Crystal  Symmetry  Theory  Result  experiment
BeCd3Te4  I-42m  r²SCAN  density ρ 5.633 g/cm³; average nearest-neighbor distance 2.610 angstrom; length of lattice vector a 6.336 angstrom; cell length c 12.58 angstrom; mean radius of the first coordination shell around the tellurium site 2.474 angstrom  -
ScGa2AlO6  R-3  HSE  density ρ 4.998 g/cm³; average nearest-neighbor distance 1.919 angstrom; length of lattice vector a 5.102 angstrom; cell length c 13.59 angstrom; average distance from the Sc site to its 6 nearest neighbors 2.101 angstrom  -
Ti7MnGe4  C2/m  GGA-PBEsol  density ρ 6.231 g/cm³; average nearest-neighbor distance 2.552 angstrom; length of lattice vector a 5.081 angstrom; b 14.09 angstrom; cell length c 5.087 angstrom; conventional-cell β 95.16 degrees  -
CsCd4As3  P4/mmm  r²SCAN  density ρ 5.964 g/cm³; average nearest-neighbor distance 2.880 angstrom; length of lattice vector a 4.536 angstrom; cell length c 10.93 angstrom; average distance from the Cd site to its 9 nearest neighbors 3.061 angstrom  a = 4.499, c = 10.787 Å (200 K, diffraction)